First-principles data

[r2SCAN+D4] trigonal barium tantalum oxide Ba5Ta4O15 [P-3m1]: lattice parameter a = 5.789 angstrom, c-axis length = 11.819 angstrom [experimental value: a = 5.79, c = 11.802 Å (powder XRD)]
[r2SCAN0] C15 CeAl2: lattice parameter a = 8.077 angstrom [experimental value: a = 8.059 Å (Cu2Mg type)]
[r2SCAN+rVV10] cubic thallium vanadium sulfide Tl3VS4 [I-43m]: lattice parameter a = 7.503 angstrom [experimental value: a = 7.497 Å (cubic)]
[LAK] PbBiO2Cl [Cmcm]: lattice parameter a = 5.727 angstrom, cell length b = 12.840 angstrom, c-axis length = 5.662 angstrom [experimental value: a = 5.627, b = 12.425, c = 5.575 Å (diffraction, on the paper's own axes)]
[r2SCAN0] beta-Mo2N: lattice parameter a = 4.220 angstrom, c-axis length = 7.860 angstrom [experimental value: a = 4.204 Å (β, tetragonal)]
[HSE06+D3] C15 NbCr2 [Fd-3m]: lattice parameter a = 6.788 angstrom [experimental value: a = 6.99 Å]
[GGA-PBE] cubic CeRh3 intermetallic [Pm-3m]: lattice parameter a = 4.060 angstrom [experimental value: a = 4.023 Å (Cu3Au type)]
[BEEF-vdW] monoclinic Rb5Li6B11O22 [C2]: lattice parameter a = 11.871 angstrom, cell length b = 7.150 angstrom, c-axis length = 14.123 angstrom, ∠(a, c) = 107.66 °
[r2SCAN+rVV10] orthorhombic barium titanium oxide BaTi4O9 [Pmmn]: lattice parameter a = 3.780 angstrom, cell length b = 14.521 angstrom, c-axis length = 6.299 angstrom [experimental value: a = 3.794, b = 14.527, c = 6.293 Å (on the paper's own axes)]
[SCAN] Bi2Ge3O9 [P63/m]: lattice parameter a = 6.969 angstrom, c-axis length = 9.936 angstrom [experimental value: a = 7.006, c = 9.786 Å (diffraction)]
[B3LYP] monoclinic BaGa2Si2O8 [C2/c]: lattice parameter a = 13.623 angstrom, cell length b = 13.381 angstrom, c-axis length = 8.820 angstrom, ∠(a, c) = 100.75 °
[MS2] Pr2Te4O11 [C2/c]: lattice parameter a = 12.664 angstrom, cell length b = 5.260 angstrom, c-axis length = 16.407 angstrom, ∠(a, c) = 105.11 °
[MS2] cubic perovskite KNiF3: lattice parameter a = 4.007 angstrom [experimental value: a = 4.01 Å (perovskite)]
[rVV10] defect chalcopyrite ZnGa2Se4: lattice parameter a = 5.620 angstrom, c-axis length = 11.105 angstrom [experimental value: a = 5.496, c = 10.99 Å (defect chalcopyrite, 298 K, structure assignment uncertain)]
[r2SCAN+D3] tetragonal CeVO4 [I41/amd]: lattice parameter a = 7.359 angstrom, c-axis length = 6.454 angstrom [experimental value: a = 7.402, c = 6.498 Å (zircon, 300 K, neutron powder diffraction)]
[PBE0] orthorhombic cesium copper chloride Cs2CuCl4 [Pnma]: lattice parameter a = 9.965 angstrom, cell length b = 7.748 angstrom, c-axis length = 12.540 angstrom [experimental value: a = 9.719, b = 7.658, c = 12.358 Å (diffraction, on the paper's own axes)]